Computed values

Hf2AlSi2 (Immm, No. 71) by WC (remark: doubtful: it includes the strain energy of another functional's geometry) => formation energy -0.68 eV per atom
cubic perovskite BaNbO3 (Pm-3m) by DFT (LDA) => formation energy -3.41 eV per atom
AuPdSn (P4/nmm) by DFT (PBEsol) => formation energy -0.35 eV per atom
Ba2NiPdO6 (P3m1, No. 156) by DFT (r2SCAN) (remark: doubtful) => formation energy -1.80 eV per atom
BeHg4Se5 (I-4) by hybrid DFT (HSE06) => formation energy -0.42 eV per atom
La2PdTe (R-3m, No. 166) by PET-OMat-S (machine-learned potential) => formation energy -1.13 eV per atom
Ta4ZnC2S (P-6m2, No. 187) by DFT (PBEsol) => formation energy -0.63 eV per atom
Au2In2SeS3 (Cm) by WC (remark: doubtful: it includes the strain energy of another functional's geometry) => formation energy -0.33 eV per atom
CaMg2Se3 (Immm) by vdW-DF => formation energy -1.62 eV per atom
Au3TaTe4 (P-43m, No. 215) by DFT (LDA) => formation energy -0.19 eV per atom
Sr2MgS3 (P-3m1, No. 164) by DFT (r2SCAN) => formation energy -2.15 eV per atom
CaZrO3 (R-3) by DFT (LDA) (remark: doubtful: it includes the strain energy of another functional's geometry) => formation energy -3.71 eV per atom [measured: CaZrO3 (Pnma): formation enthalpy = -1767 kJ/mol (298 K, Kubaschewski's thermochemical tables)]